Ba2AgAuSb2 (space group P-6m2); MACE-MPA-0 (machine-learned potential); C44 24.57 GPa; Poisson's ratio (Hill) 0.238; longitudinal wave speed cL in a polycrystal 3.181 km s⁻¹; polycrystalline shear wave velocity 1.865 km s⁻¹; Debye temperature from elastic wave velocities 194.5 K
VS2, two-dimensional (2D) nanosheet, +1% equibiaxial in-plane strain; HSE; ionisation energy 6.75 eV
NbNaO2 (space group P3m1); SevenNet-0 (machine-learned potential); volume 12.7 Å3/atom [observed: NbNaO2 (P63/mmc): volume 11.01 Å³/atom (diffraction)]
Pb2ZrTiO6 (space group Imm2); GGA-PBE; reciprocal of the direction-averaged inverse hole effective mass 0.553 m₀